DFT results

rVV10 run on Nb4C2SeSTe2 in Cm, +1% isotropic strain within the (100) plane finished: lowest zone-center optical phonon frequency (negative if imaginary) = 87.89 cm⁻¹
hybrid DFT (HSE06) run on WRuAg2 intermetallic in I-4m2 finished: lowest zone-center optical phonon frequency (negative if imaginary) = 92.86 cm⁻¹
DFT (LDA) run on Ge7C in Pmm2 finished: lowest zone-center optical phonon frequency (negative if imaginary) = 71.00 cm⁻¹
DFT (r2SCAN) run on francium osmium fluoride (FrOsF6) in R-3m finished: lowest zone-center optical phonon frequency (negative if imaginary) = -36.56 cm⁻¹
DFT (PBEsol) run on Ca4N2ClI in R-3m, -1.2% isotropic strain within the (11-20) plane finished: lowest zone-center optical phonon frequency (negative if imaginary) = 67.21 cm⁻¹
DFT (PBEsol) run on A15 Cr3Si finished: lowest zone-center optical phonon frequency (negative if imaginary) = 218.4 cm⁻¹
DFT (r2SCAN) run on Cd3Zn2Se3STe in Cm, ε_[010] = +2%, uniaxial finished: lowest zone-center optical phonon frequency (negative if imaginary) = 34.24 cm⁻¹
rVV10 run on Re3Se4Te2 in P-3m1 finished: lowest zone-center optical phonon frequency (negative if imaginary) = 16.53 cm⁻¹
PET-OMAD-S+D3(BJ) (machine-learned potential) run on ordered W0.5Mo0.5Se2 in Cm, at a pressure of 4 GPa finished: lowest zone-center optical phonon frequency (negative if imaginary) = 107.2 cm⁻¹
rev-vdW-DF2 run on gray Se, +3% isotropic strain within the (0001) plane finished: lowest zone-center optical phonon frequency (negative if imaginary) = 114.8 cm⁻¹, lattice thermal conductivity at 300 K, averaged over x, y and z = 1.954 W m⁻¹ K⁻¹, 300 K lattice thermal conductivity (LTC) transverse to the c axis = 0.994 W m⁻¹ K⁻¹, lattice thermal conductivity in the c direction at 300 K = 3.876 W m⁻¹ K⁻¹, isotropic average of the lattice thermal conductivity tensor at 300 K in the absence of isotopic disorder = 1.991 W m⁻¹ K⁻¹; vs experimental value: unstrained Se (P3121): thermal conductivity 4.52 W/(m K) (along c, 300 K, compiled reference value); unstrained Se (gray, P3121): thermal conductivity 1.31 W/(m K) (in the basal plane, 300 K); unstrained Se (hexagonal, P3121): thermal conductivity 2.04 W/(m K) (298 K)
DFT (r2SCAN) run on K3AgO2 in Ibam finished: lowest zone-center optical phonon frequency (negative if imaginary) = 62.65 cm⁻¹, ε_∞ (isotropic average) = 3.413, orientationally averaged refractive index in the long-wavelength limit = 1.848
MACE-MPA-0 (machine-learned potential) run on LiBaScP2 in I-4m2 finished: lowest zone-center optical phonon frequency (negative if imaginary) = 70.17 cm⁻¹